- CuAl2 (copper dialuminide) in Cmmm, No. 65: PBEsol cell volume per atom 14.3 Å³/atom [measured: CuAl2 (I4/mcm): volume 14.96 Å³/atom (diffraction)]
- hafnium zirconium titanium oxide (HfZrTi2O8) in P-4m2, No. 115, -1.6% biaxial strain parallel to (110): HSEsol calculated electronic band gap 3.61 eV
- TiSiN2O in Cc, No. 9: MACE-MPA-0 (machine-learned potential) (remark: without LO-TO splitting) maximum zone-center phonon frequency (no LO-TO splitting) 815 cm⁻¹
- ReMoS3Se in P3m1, No. 156: rev-vdW-DF2 E_form -0.62 eV atom⁻¹
- hexagonal lanthanum(III) chloride in P63/m, No. 176, -2.4% (0001) biaxial strain, out-of-plane dimension fixed: PBE calculated electronic band gap 4.06 eV [measured: unstrained LaCl3 (P63/m): band gap 7.0 eV]
- Ti3C2Al in P63/mmc, No. 194: LDA cell volume per atom 12.1 Å³/atom
- Pb2In in I4/mmm: PET-MAD-S 1.6 (machine-learned potential) (remark: without LO-TO splitting) maximum zone-center phonon frequency (no LO-TO splitting) 72 cm⁻¹
- WSSe in P3m1, No. 156: PBEsol (remark: doubtful: it includes the strain energy of another functional's geometry) total energy with respect to the P-6m2 configuration with 30% unlike-atom pairs -3.425 meV per atom
- lanthanum gadolinium copper oxide (LaGdCuO4) in I4mm, No. 107, -1.5% biaxial strain parallel to (001): PBE magnetic moment per atom 0.99 μ_B/atom
- MnNiP2 in P-3m1: PBEsol E_form -0.54 eV atom⁻¹
- cadmium indium aluminum oxide (Cd2InAlO5) in P63/mmc, No. 194: MACE-MPA-0 (machine-learned potential) E_form -1.81 eV atom⁻¹
- Ba2SrPbO in P4/mmm, +1.2% biaxial strain in the (001) plane: PET-MAD-S 1.6 (machine-learned potential) (remark: without LO-TO splitting) maximum zone-center phonon frequency (no LO-TO splitting) 200 cm⁻¹